Q: What does DFT (r2SCAN) give for Cu$_{3}$KS$_{3}$ [P-62m]?
A: The magnetic moment is 0.0 μB/atom.

Q: What does DFT (r2SCAN) give for MgAc$_{2}$GeO$_{6}$ [Fm-3m]?
A: The electron effective mass m* is 0.47 mₑ.

Q: What does DFT (r2SCAN) give for TiGeO$_{3}$ [R-3]?
A: The ΔH$_{f}$ is -2.4 eV/atom.

Task: estimate the DFT (r2SCAN) result for hexagonal MnCoGe [P63/mmc].
Answer: atomic volume 13 Å³/atom

Task: estimate the DFT (r2SCAN) result for Ga$_{2}$IrY [Cmcm].
Answer: density ρ 9.56 g/cm³, cohesive energy 5.06 eV/atom and total DOS at the Fermi energy 0.596 per eV per atom

Q: What does r2SCAN+rVV10 give for BiTl [Pm-3m]?
A: The ΔH$_{f}$ is 0.1 eV/atom.

Q: What does DFT (r2SCAN) give for LaPdSi3 [I4mm]?
A: The shear elastic modulus is 58 GPa and the Young's modulus is 148 GPa.

Q: What does DFT (PBEsol) give for NbK$_{2}$O$_{3}$F [I4mm]?
A: The calculated smallest direct band-gap energy E$_{g}$,dir is 2.55 eV.

Task: estimate the evGW0 result for Li4Ge5O12 [C2/c].
Answer: calculated energy band gap 6.2 eV

Task: estimate the DFT (r2SCAN) result for Sn$_{2}$Ga$_{2}$Sr [I4/mmm].
Answer: density ρ 5.95 g/cm³, cohesive energy 3.14 eV/atom and total DOS at the Fermi energy 0.326 per eV per atom

Task: estimate the DFT (r2SCAN) result for MoKO$_{3}$ [Pm-3m].
Answer: calculated energy band gap 0.0 eV

Q: What does optB86b-vdW give for ThH₂Br₂ [#164]?
A: The ΔH$_{f}$ is -1.2 eV/atom.

Task: estimate the r2SCAN+rVV10 result for GaTeBr [Pnnm].
Answer: density ρ 4.98 g/cm³ and cohesive energy 3.01 eV/atom
In experiments on GaTeBr (phase not stated), the density is 4.83 g/cm³.

Q: What does optB86b-vdW give for Sn$_{2}$Sb$_{2}$Te$_{5}$ [P-3m1]?
A: The atomic volume is 32 Å³/atom.

Q: What does phonons alone in PBEsol, at 300 K give for Ag$_{4}$Mg$_{2}$Ca [I4/mmm]?
A: The electron MFP at 300 K is 17.4 nm.

Task: estimate the DFT (r2SCAN) result for ZnAsP [Pna2$_{1}$].
Answer: calculated energy band gap 1.3 eV

Q: What does DFT (r2SCAN) give for Au2AgAl [Fm-3m]?
A: The density ρ is 13.15 g/cm³, the cohesive energy is 3.52 eV/atom and the total DOS at the Fermi energy is 0.25 per eV per atom.

Task: estimate the DFT (r2SCAN) result for Al$_{2}$In$_{2}$Si$_{3}$O$_{10}$ [Fdd2].
Answer: density ρ 3.11 g/cm³, energy above the convex hull of competing phases 55 meV atom⁻¹ and cohesive energy 5.91 eV/atom

Q: What does r2SCAN+rVV10 give for Hg2GeSe4 [I-42m]?
A: The atomic volume is 28 Å³/atom.
In experiments on Hg2GeSe4 (I-4), the volume is 25.93 Å³/atom (diffraction).

Task: estimate the r2SCAN+rVV10 result for RbBr$_{3}$ [Pnma].
Answer: maximum Brillouin figure of merit n⁷p²/(ρv) 2247 10⁻⁹ m² s/kg, pressure derivative of the average refractive index (dn/dP) 66.49 10⁻³ per GPa, maximum stress-optic constant C 126.04 per TPa and maximum M$_{2}$ (longitudinal acoustic mode) 204.15 10⁻¹⁵ s³/kg

Q: What does PBEsol, with the gap widened to HSE06's give for MgRbH$_{3}$ [Pm-3m] (carriers: holes)?
A: The ε$_{∞}$ (scissor-corrected to the HSE06 gap) is 3.5 and the static dielectric constant with the band gap corrected to the HSE06 value is 9.2.

Task: estimate the DFT (r2SCAN) result for IrPS [Pmn21].
Answer: atomic volume 16 Å³/atom

Q: What does r2SCAN+rVV10 give for Ba$_{3}$N$_{4}$ [C2] (remark: the magnetic order is undecided)?
A: The magnetic moment is 0.0 μB/atom.

Task: estimate the r2SCAN+rVV10 result for CuS [R-3m].
Answer: ΔH$_{f}$ -0.3 eV/atom
Measurements on CuS (covellite, P63/mmc) find a formation enthalpy of -53.1 kJ/mol (298.15 K).

Q: What does optB86b-vdW give for In$_{2}$S$_{3}$ [R3m]?
A: The energy of exfoliation is 24.5 meV Å⁻².

Q: What does DFT (r2SCAN) give for NaNbWB6 [R3m]?
A: The ΔH$_{f}$ is -0.4 eV/atom.

Task: estimate the DFT (r2SCAN) result for ScYTe$_{2}$ [P-3m1].
Answer: ρ$_{ph}$(300 K) along the best-conducting direction (r2SCAN) 31.56 μΩ-cm, resistivity ratio of the least conductive to the most conductive direction at the r2SCAN level 1.81, phonon-limited resistivity at 77 K from the Ziman formula (r2SCAN) 8.09 μΩ-cm, temperature coefficient of the phonon-limited resistivity at 300 K in r2SCAN 0.35 % per K, Drude relaxation time at 300 K 10.8 fs and ħω_p (r²SCAN) 3.17 eV

Q: What does r2SCAN+rVV10 give for BiSI [P4/nmm] (remark: or more)?
A: The largest principal effective mass of holes is 50 mₑ.

Q: What does r2SCAN, of the electrons alone, at long wavelengths give for TaCO$_{4}$ [Cmmm]?
A: The birefringence is 0.182 and the real part of the refractive index is 1.848.

Task: estimate the vdW-DF-cx result for AgAu2Br3 [Cmme].
Answer: ΔH$_{f}$ -0.1 eV/atom

Q: What does DFT (PBEsol) give for SnGaCa [P6$_{3}$/mmc] (wavelength: 300, thickness: 10)?
A: The smallest principal plasma frequency ħω_p is 1.88 eV, the power reflection coefficient at 300 nm is 59 %, the −ε$_{1}$/ε$_{2}$ at 300 nm is 0.66, the lightness index L* is 83, the CIE a* is 0.00 and the color coordinate b* is 2.

Q: What does evGW0 give for In$_{2}$Zn$_{3}$O$_{6}$ [R3m]?
A: The calculated energy band gap is 2.8 eV.
When In2Zn3O6 (lamellar, wurtzite-type ZnO slabs interspersed with InO3 lamella, R-3m) is measured, the band gap is 2.6 eV.